First-principles data

formula  symmetry  case  functional  remark  result  expt.
PtAu  P4/mmm  -  DFT-PBEsol  -  volume 15.9 Å³ per atom  -
ZrSnN$_2$Cl$_2$  -  nanosheet  DFT-HSE06  -  theoretical band gap 2.52 eV  -
Ti5NbN6  C2/m  (100) surface, 9.0 Å film  DFT-PBE  -  density of states within about 0.2 eV of the Fermi level 0.435 states/eV per atom  -
RbAgF3  Pm-3m  neutral Ag vacancy, 35-atom cell, from the pure elements  DFT-PBEsol  doubtful: it includes the strain energy of another functional's geometry  formation energy 1.89 eV  -
MnP-type nickel monosilicide  -  -  PET-OMat-S (machine-learned potential)  -  volume 12.1 Å³ per atom  volume 12.15 Å³/atom (diffraction)
KYS$_2$(11$\bar{2}$0) slab  R$\bar{3}$m  film thickness 8.1 Å  DFT-PBE  -  mean distance to the nearest neighbour 2.766 Å; distance between the film's outermost nuclei 6.440 Å; shortest distance between two atoms 2.587 Å  -
InBiPBr  -  sulfur replacing bromine (SBr) in a sheet, doped with 11.1% sulfur, biaxially strained in-plane by +2%  DFT-HSE06  -  theoretical gap between filled and empty levels 0.000 eV  -
W$_3$Ag$_2$(010) slab  Fmmm  film thickness 8.9 Å  DFT-PBEsol  -  surface energy 2.31 J/m²  -
BaSrPbHfO$_6$  F$\bar{4}$3m  -  DFT-PBEsol  -  volume 14.6 Å³ per atom  -
BaSn  Cmcm  -  DFT-PBE  -  formation energy -0.71 eV per atom  -
In$_3$NAsSb  P3m1  selenium replacing arsenic (SeAs), on 1 of 4 sublattice sites  DFT (LDA)  doubtful: it includes the strain energy of another functional's geometry  substitution energy -0.43 eV  -
SiP (silicon phosphide)  -  nanosheet  DFT-HSE06  -  ionization energy 6.28 eV  -
LuTlSe2  R-3m  -  PBE0  -  theoretical widest gap near the Fermi level 2.135 eV; theoretical gap between filled and empty levels 2.135 eV  -
wurtzite-derived magnesium germanium nitride(100) slab  -  film thickness 13.9 Å  DFT-PBE  -  mean distance to the nearest neighbour 1.891 Å; distance between the film's outermost nuclei 12.22 Å; shortest distance between two atoms 1.769 Å  -
rock-salt hafnium nitride(001) slab  -  film thickness 9.0 Å  LDA (VWN)  doubtful: it includes the strain energy of another functional's geometry  surface energy 1.95 J/m²  -
CsNaH$_2$O$_2$  Pm  -  DFT-PBEsol  -  volume 18.0 Å³ per atom  -
Bi$_2$S$_3$ (bismuth sulfide)  -  bromine replacing sulfur (BrS) (3-fold site) in a sheet, on 1 of 18 sublattice sites  DFT (LDA)  doubtful  work function 4.51 eV  -
SiC$_3$  P$\bar{4}$m2  -  DFT-r2SCAN  -  highest zone-centre vibration of the computed cell 1066 cm⁻¹  -
α-lithium aluminate(11$\bar{2}$0) slab  -  film thickness 7.1 Å  DFT-r2SCAN  -  ionization energy 5.96 eV  -
antifluorite potassium hexachloroplatinate  Fm$\bar{3}$m  neutral missing platinum atom (VPt), calculated in a cell of 36 atoms  DFT-PBE  -  net spin moment of the cell 3.999 μB; largest spin moment on one atom 0.558 μB  -
Fe$_4$Co$_3$Pd  Im$\bar{3}$m  neutral missing cobalt atom (VCo), 32-atom supercell, referenced to the pure elements  DFT (LDA)  -  formation energy 1.63 eV  -
Ta$_2$Nb$_2$CN$_3$(010) slab  C2/m  film thickness 4.5 Å  DFT-r2SCAN  -  work function 4.16 eV  -
ordered InP$_{0.5}$Sb$_{0.5}$(11$\bar{2}$0) slab  P3m1  film thickness 8.9 Å  DFT-PBE  -  ionization energy 4.94 eV  -
W2Mo  I4/mmm  (001) surface, 4.7 Å film  EAM (force field)  -  surface energy 3.20 J/m²  -